Simulation summary

Crystal & Symmetry & Case & measured & Method & Remark & Result \\
\hline
Ti2CoGa & P4/mmm & - & - & DFT-LDA & doubtful: it includes the strain energy of another functional's geometry & heat of formation -0.4 eV per atom \\
LaYPd$_2$In$_4$ & Amm2, orthorhombic & - & - & GGA-PBEsol & - & volume 22 Å^3/atom \\
Au$_8$Sb & I4/mmm, tetragonal & - & - & GGA-PBEsol & - & volume 18 Å^3/atom \\
HgTlF$_6$ & P$\bar{1}$, triclinic & - & - & rev-vdW-DF2 & - & unit cell dimension a 5.032 angstrom; b 5.337 angstrom; c lattice constant 5.939 angstrom; mass density 6.823 g/cm³; average nearest-neighbour interatomic distance 2.086 angstrom; mean interlayer distance 3.975 angstrom \\
Co6PdNi & P3m1 & (11-20) surface, 6.3 Å film & - & BEEF-vdW & - & density of states N(E) averaged over approximately E$_F$ ± 0.2 eV 1.138 states/eV per atom; electron spin polarization in an energy window around E$_F$ -73.53 %; largest local spin magnetic moment μ$_{spin}$ 1.974 μB \\
ordered Ba$_{0.5}$Ca$_{0.5}$PtGa & P$\bar{3}$m1, trigonal & - & - & GGA-PBEsol & - & density of states N(E) averaged over approximately E$_F$ ± 0.2 eV 0.545 states/eV per atom; shear modulus (VRH average) 20.27 GPa; Young's modulus E in the Hill approximation 55.43 GPa; single-crystal elastic constant C11 131.5 GPa; single-crystal elastic constant C12 77.77 GPa; single-crystal elastic constant C13 54.34 GPa \\
beta-MoNi$_4$ & - & - & a = 5.72, c = 3.564 Å & r²SCAN & - & unit cell dimension a 5.671 angstrom; c lattice constant 3.521 angstrom; mass density 9.699 g/cm³; average nearest-neighbour interatomic distance 2.507 angstrom; shortest interatomic distance 2.505 angstrom \\
Ba$_2$MnO$_4$ & I4/mmm, tetragonal & Cs replacing Ba, substitution level 1/10 & - & r²SCAN & not the ground state & unit cell dimension a 3.933 angstrom; c lattice constant 13.38 angstrom; average distance from the dopant site to its 9 nearest neighbors 2.907 angstrom; volumetric strain based on volume per atom 1.091 % \\
RhNi$_3$Al$_4$ (110) surface & P4/mmm, tetragonal & slab thickness = 10.2 Å & - & GGA-PBEsol & - & density of states N(E) averaged over approximately E$_F$ ± 0.2 eV 0.510 states/eV per atom \\
Y$_3$Sc$_3$In$_2$N$_8$ & P2/m, monoclinic & - & - & mBEEF & - & average electron effective mass 0.36 m_e \\
Sc$_3$Te$_4$ & C2/m, monoclinic & - & - & r2SCAN+D3(BJ)-ATM & - & density of states N(E) averaged over approximately E$_F$ ± 0.2 eV 0.498 states/eV per atom \\
FeCo$_5$Pd & R3m, rhombohedral & - & - & EAM (force field) & - & shear modulus (VRH average) 54.53 GPa; Young's modulus E in the Hill approximation 147.6 GPa; single-crystal elastic constant C11 263.6 GPa; single-crystal elastic constant C12 127.8 GPa; single-crystal elastic constant C13 108.0 GPa; single-crystal elastic constant C33 295.0 GPa \\